When Sb on the S site in HfTaSSe3 [Cm, No. 8] (Sb doping level: 25%) is calculated with r²SCAN+D3(BJ), the density of states N(E) averaged over approximately EF ± 0.4 eV is 0.336 states/eV per atom.
We ran DFT-PBE on Cs3ScV2O8 [P-3m1] (remark: doubtful) and found that its mh* (harmonic average over directions) is 3.229 m_0.
When the (11-20) surface of Cd2SSe [R-3m] (6.0 Å film) is calculated with DFT-PBE, the average nearest-neighbour interatomic distance is 2.727 angstrom, the film thickness (nucleus to nucleus) is 4.028 angstrom and the minimum nearest-neighbour distance is 2.681 angstrom.
We ran SevenNet-0 (machine-learned potential) on BaCa3Ti4O12 [Im-3m, No. 229] and found that its formation energy from the elements is -3.12 eV per atom.
We ran DFT (LDA) on the (11-20) surface of FeNiAs4 [R-3m] (8.2 Å film) (remark: doubtful) and found that its density of states N(E) averaged over approximately EF ± 0.2 eV is 0.650 states/eV per atom.
We ran optB88-vdW on a 2D sheet of Sn2PtS4Se2 [C2/m, No. 12] (layer number N = 1) and found that its E_vac − E_VBM is 6.49 eV.
When anatase-type SnO2 is calculated with PBE+D3(BJ) (remark: doubtful: it includes the strain energy of another functional's geometry), the formation energy from the elements is -1.63 eV per atom. When SnO2 (P42/mnm) is measured, the formation enthalpy is -577.6 kJ/mol (298 K).
When TiTaC2 [R-3m, No. 166] is calculated with DFT-PBEsol, the density of states N(E) averaged over approximately EF ± 0.2 eV is 0.295 states/eV per atom and the mean Fermi speed is 6.834 10⁵ m/s.
We ran DFT-PBEsol on the (11-20) surface of MgZnO2 [R-3m] (9.0 Å film) and found that its E_vac − E_VBM is 4.86 eV.
We ran DFT-HSE06 on rhombohedral K2Sn2O3 and found that its calculated energy gap is 1.91 eV.
We ran DFT-PBE on Li4CaMgSi2 [R3m, No. 160] and found that its density of states N(E) averaged over approximately EF ± 0.4 eV is 0.182 states/eV per atom.
We ran DFT-PBEsol on a (100) film of PdNi5 (about 8 Å thick ({110} on the underlying cubic axes)) and found that its WF is 4.66 eV.
When zinc-blende GaSb [F-43m] is calculated with DFT-PBE (remark: doubtful), the VRH Poisson's ratio is 0.237. As measured, it has a Poisson's ratio of 0.248 (isotropic average of measured elastic constants).
We ran PBE+D3 on a neutral missing In atom in InGaAl2N4 [Pm, No. 6] (32 atoms per supercell) and found that its total spin magnetic moment of the cell is 3 Bohr magnetons and its largest atomic spin magnetic moment is 0.580 Bohr magnetons.
We ran DFT-PBE on Ge on the Si site (next to 4 Pd, 4 Si and 3 Ti) in TiPdSi2 [Pmn2_1, No. 31] (1/16 substitution) and found that its density of states N(E) averaged over approximately EF ± 0.4 eV is 0.453 states/eV per atom.
When a neutral missing O atom (site 1 of 6) in SnSiGeO6 [P1, No. 1] (27 atoms per supercell) is calculated with DFT-PBEsol, the largest displacement magnitude among host-lattice atoms is 0.491 angstrom.